Calculated properties

Mg2PdNi [#123]
functional: WC
remark: doubtful
mean Fermi speed: 5.692 10⁵ m/s

dititanium nitride [#166]
functional: LDA
E_f: -1.55 eV per atom
experimental value: Ti2N (P42/mnm): formation enthalpy -397.4 kJ/mol (handbook value quoted as experimental)